First-principles data

ordered Ba0.75Sr0.25GaSi [P-6m2, No. 187]; DFT-LDA (remark: doubtful: it includes the strain energy of another functional's geometry); ΔH_mix relative to SrGaSi (P-6m2) and BaGaSi (P-6m2) 5.921 meV atom⁻¹
Rb4H2O2BrCl [Pm, No. 6]; HSE06 hybrid DFT; theoretical bandgap 4.99 eV
ZrTaV4 [F-43m, No. 216]; GGA-PBEsol; mean atomic volume 15.2 Å^3/atom
KInS2 [R3m, No. 160]; r2SCAN meta-GGA; mean atomic volume 24.1 Å^3/atom [experiment: KInS2 (C2/c): volume 27.91 Å³/atom (diffraction)]
Rb2Cd2F4BrCl [I4mm, No. 107]; PET-MAD-S 1.6 (machine-learned potential); speed of sound (shear waves, polycrystal) 1.280 km/s; elastic-constant Debye temperature TD 150.1 K
wolframite-type nickel molybdate, -1% biaxial strain parallel to (010); r2SCAN meta-GGA (remark: not the ground state); net magnetic moment μ 0.33 μ_B/atom
MgPb2SnSe4 [C2/m]; GGA-PBEsol; mean atomic volume 25.9 Å^3/atom
LiGaSe2 (LGSe) [P-4m2, No. 115]; HSE06 hybrid DFT; theoretical bandgap 2.34 eV [experiment: LiGaSe2 (Pna21): band gap 3.34 eV (single crystal, 298 K)]
BaSnS3 [C2/m, No. 12]; GGA-PBEsol; elastic-constant Debye temperature TD 222.7 K
BaMn2SbAs [I4mm, No. 107]; HSE06 hybrid DFT (remark: not the ground state; doubtful: it relaxed to a cell whose proportions differ from the given one's by over 8%); elastic stiffness constant C13 23.72 GPa; elastic stiffness constant C33 52.85 GPa; elastic stiffness constant C44 10.65 GPa; maximum spin magnetic moment on a single atom 4.566 Bohr magnetons; νH 0.297; polycrystalline P-wave velocity 3.430 km/s
MnCoZn4 [P4/mmm, No. 123], -3% uniaxial strain parallel to [100]; PBEsol+DMFT; largest long-lived d-shell local moment in the paramagnetic state 2.754 Bohr magnetons; max. d-shell μ_inst 3.075 Bohr magnetons
GdAgO [P4/nmm]; SOGGA; theoretical bandgap 0.00 eV
Cs2OsO2F4 [C2/m, No. 12]; r2SCAN+D3(BJ)-ATM; formation energy per atom -2.28 eV per atom
NbV2Al3 [C2/m, No. 12]; PET-OMat-S (machine-learned potential); compression modulus 143 GPa
ScPd2Ga2 [P-3m1, No. 164]; PET-OMAD-S (machine-learned potential); formation energy per atom -0.72 eV per atom
Pb4SnSTe4 [R-3m]; AM05; theoretical bandgap 0.32 eV
Al2NP [Pmn21, No. 31], +1% biaxial strain parallel to (001); r2SCAN meta-GGA (remark: without LO-TO splitting); ω_max(Γ) 626 1/cm
ordered MgHf0.5Zr1.5In3 [I4mm, No. 107], at 3 gigapascals; r2SCAN meta-GGA; average DOS within approximately ±0.4 eV of the Fermi level 0.475 states/eV per atom
Mg2PN3 [Cmc21, No. 36], -2% biaxial strain parallel to (100); GGA-PBEsol (remark: without LO-TO splitting); ω_max(Γ) 994 1/cm
Ca2PF [Pmmn, No. 59]; PBEsol+D3 (remark: without LO-TO splitting); ω_max(Γ) 367 1/cm
Nb2O5 (niobium(V) oxide) [C2/m, No. 12], +3% uniaxial strain parallel to [001]; HSE06 hybrid DFT; theoretical bandgap 4.04 eV [experiment: unstrained Nb2O5 (amorphous): band gap 3.4 eV]
LaSc4 [I4/mmm, No. 139], +2.4% strain along [001], no Poisson relaxation; SevenNet-l3i5 (machine-learned potential) (remark: without LO-TO splitting); ω_max(Γ) 162 1/cm
BaSiO3 (barium metasilicate) [R-3m, No. 166], -3% uniaxial strain parallel to [1-100]; rigid-ion Morse (force field); ΔE vs. the undeformed cell 5.768 meV atom⁻¹; uniaxial tensile stress (negative in compression) -5.054 GPa
BaGa2Ge2 [I4/mmm], on the lattice of BaSn2Ge2; r2SCAN meta-GGA; ρ0λ along c 27.37 10⁻¹⁶ Ω m²